Simulation summary

When LaRe2SiC in Cmcm is calculated with PW91, the computed Eg is 0.0 eV.

We ran PBEsol on the (010) surface of AlGa2As3 in Cmc21 (3.5 Å film) and found that its computed Eg is 1.9 eV.

We ran PBE on the (0001) surface of alpha-Ti in P63/mmc (9.2 Å film) and found that its work function is 4.4 eV. In the lab, it shows a work function of 4.45 eV ((0001) face).

When WMo2ReSe8 in #44 is calculated with r2SCAN+SOC, the density of states N(E) averaged over approximately EF ± 0.4 eV is 0.210 states/eV per atom.

When Ni3In2Sb2 in C2/m is calculated with PBE, the shortest interatomic distance is 2.626 Å.

When Zn substituting for Ni in MnCoPdNi in Pmmm (25% Zn) is calculated with PW91, the density of states N(E) averaged over approximately EF ± 0.4 eV is 1.038 states/eV per atom, the electron spin polarization in an energy window around EF is -42.75 %, the total spin moment per cell is 23.8 Bohr magnetons and the largest atomic spin magnetic moment is 3.606 Bohr magnetons.

When the (11-20) surface of Hg4ZnTe5 in R3m (4.5 Å film) is calculated with HSE06, the computed Eg is 2.1 eV.

When TiO2-II in #60 is calculated with PBE, the computed minimum direct band gap is 2.744 eV. In the lab, TiO2 (anatase, I41/amd) shows a smallest direct gap of 3.98 eV (experiment quoted from earlier work).